Calculated properties

orthorhombic silicon(IV) sulfide (Ibam, No. 72) was studied in HSE, where its computed band gap equals 3.8 eV.
a CaZn2Sb2(0001) slab (P-3m1, No. 164) was studied in r2SCAN+rVV10, where its valence band maximum below the vacuum level equals 4.5 eV.
Ba4SrO5 (R-3m) was studied in r2SCANh, where its high-frequency dielectric constant equals 3.66, its frequency of the lowest Γ-point optical mode equals 44 1/cm and its maximum zone-center phonon frequency with LO-TO splitting equals 426 1/cm.
Mn2AlC (P6_3/mmc, No. 194) was studied in r²SCAN, where its bulk modulus B equals 166 GPa.
RuSb (Pnma, No. 62) was studied in G0W0@r2SCAN, where its τ_e at 2 eV (G₀W₀) equals 6.3 fs, its inelastic mean free path (IMFP) of 2 eV electrons from G₀W₀ equals 2.8 nm, its inelastic mean free path (IMFP) of 5 eV electrons from G₀W₀ equals 1.2 nm, its hot-hole lifetime at 2 eV (G0W0) equals 2.5 fs and its inelastic scattering length of holes at 2 eV in the G0W0 approximation equals 0.6 nm.
Within ensemble Monte Carlo (on r2SCAN's valleys corrected by HSE06), BaPd2S4 (P2_1/m, No. 11) is found to have an electron drift velocity v_d at E = 20 kV/cm of 0.139 10⁷ cm/s.
Within r2SCAN+rVV10, Bi4As3Se (Pm, No. 6) is found to have a net magnetic moment μ of 0.0 μB per atom.
FeOCl (Pmmn) was studied in r2SCAN+U+rVV10, where its V/N equals 16 Å3/atom. In experiments on FeOCl (Pmmn), the volume is 16.47 Å³/atom (diffraction).
a LaMg8Al4(101) slab (I4/mmm, No. 139) was studied in r²SCAN, where its surface formation energy equals 0.8 J/m2.
In2SnTe (I-42d, No. 122) was studied in r2SCAN+rVV10, where its density equals 5.51 g/cm3, its E_hull (compound itself excluded from the hull) equals 21 meV atom⁻¹ and its cohesive energy equals 3.02 eV atom⁻¹.
Within r²SCAN, half-Heusler TiNiSn (F-43m) is found to have a density of 7.27 g/cm3, an E_hull (compound itself excluded from the hull) of -144 meV atom⁻¹ and a cohesive energy of 4.78 eV atom⁻¹. When it is measured, the density is 7.14 g/cm³ (AgAsMg type, powder, X-ray density).
Sr2Nb5O9 (P4/mmm, No. 123) was studied in r2SCANh, where its largest atomic magnetic moment equals 0.07 μ_B and its saturation magnetisation μ_0M_s equals 0.01 T.
Within r2SCAN+U, Cu2MoO5 (C2/m, No. 12) is found to have a r2SCAN+U BTE phonon MFP at 50% thermal conductivity accumulation at 300 K of 10.1 nm and a 4-phonon to total scattering rate ratio τ_4ph⁻¹/τ_tot⁻¹ for heat-carrying modes (phonon BTE, r2SCAN+U, 300 K) of 26.0 %.
Within r²SCAN, the (112) surface of ZrFeCo (Imma) is found to have a surface formation energy of 2.4 J/m2.
Sr4IrO6 (R-3c, No. 167) was studied in HSE, where its computed min. direct gap equals 1.44 eV.
Within r²SCAN, a CaPdGe2(111) slab (Cmcm, No. 63) is found to have a surface formation energy of 0.8 J/m2.
Within AMSET without the carriers' screening of phonons (r2SCAN's bands fitted to HSE06's, with spin-orbit coupling), K2ZnTe2 (Ibam, No. 72) is found to have a ratio of POP to total scattering rate for electrons in the pristine crystal at T = 600 K of 98 %, an n-type power factor anisotropy at 600 K (AMSET, best-axis peak over worst-axis value at the same doping) of 8.7, a maximum n-type power factor along the best axis at 600 K (AMSET) of 8.6 μW/(cm K²), an electrical conductivity at an electron concentration of 10¹⁹ cm⁻³ and 600 K (AMSET) of 7 S/cm and a μ_e (n = 10¹⁹ cm⁻³, 600 K, AMSET) of 4 cm²/Vs.
weberite-type Y3TaO7 (C222_1, No. 20) was studied in HSE, where its computed band gap equals 5.2 eV.
MgVO3 (Cmcm) was studied in r2SCAN+U, where its bulk modulus B equals 120 GPa.
Within r²SCAN, Cu6SnWSe8 (F-43m) is found to have a V/N of 23 Å3/atom.
Within r²SCAN, Nd11Au4In9 (Cmmm) is found to have a ratio of the two largest principal plasma energies (smaller/larger) of 0.53, a fraction of incident solar radiation absorbed by a flat surface of 43 %, a luminous transmittance in daylight (10 nm film) of 20 %, a Q_LSP (−ε′/ε″) at 633 nm of 0.00, a R(633 nm) of 54 % and a 633 nm reflectivity contrast between light polarizations of 3 points.
LuYO2(O2) (P3m1, No. 156) was studied in HSE06, of the electrons alone, at long wavelengths, where its double refraction equals 0.046 and its refractive index n equals 1.874.
Within r2SCAN+rVV10, Sc5Rh4Si6 (Immm, No. 71) is found to have a hyperbolic bandwidth of 0.00 eV, a chroma in the L*a*b* color space of 3, a CIELAB lightness of 73, a colour coordinate a* of -2, a color coordinate b* of -3 and a lowest plasma energy ħω_p over all polarisations of 1.57 eV.
Within r²SCAN, Mg3Hg2Se5 (Imm2, No. 44) is found to have a formation energy per atom of -1.0 eV atom⁻¹.
Within AMSET without the carriers' screening of phonons (r2SCAN's bands fitted to HSE06's, with spin-orbit coupling), SrBiO3 (R3, No. 146) is found to have a ratio of POP to total scattering rate for electrons in the pristine crystal at T = 900 K of 86 %, an n-type power factor anisotropy at 900 K (AMSET, best-axis peak over worst-axis value at the same doping) of 1.1, a maximum n-type power factor along the best axis at 900 K (AMSET) of 0.4 μW/(cm K²), an electrical conductivity at an electron concentration of 10¹⁹ cm⁻³ and 900 K (AMSET) of 0.00 S/cm and a μ_e (n = 10¹⁹ cm⁻³, 900 K, AMSET) of 0.0 cm²/Vs.
strontium dioxide (Immm, No. 71) was studied in r²SCAN, where its V/N equals 15 Å3/atom. Measurements on SrO2 (I4/mmm) find a volume of 13.76 Å³/atom (diffraction).
Within Ziman's formula (on r2SCAN's electron-phonon coupling, with PBEsol's spin-orbit correction), Hf3Si2 (P4/mbm, No. 127) is found to have a d ln ρ_e-ph/dT at T = 300 K (r2SCAN, SOC-corrected where applicable) of 0.371 % per K.
Within HSE, calcium ferrite-type CaAl2O4 (Pnma, No. 62) is found to have a computed min. direct gap of 6.75 eV.
The (10-1) surface of BeP2 (C2/c) was studied in r2SCAN+rVV10, where its surface formation energy equals 1.3 J/m2.
Th2Tl (I4/mcm) was studied in r²SCAN, where its formation energy per atom equals -0.2 eV atom⁻¹.
Ag2HgSiSe2S2 (C2, No. 5) was studied in HSE, where its computed min. direct gap equals 1.42 eV.
The (01-18) surface of ZrNb2C2 (R-3m) was studied in r²SCAN, where its E_vac − E_F equals 3.5 eV.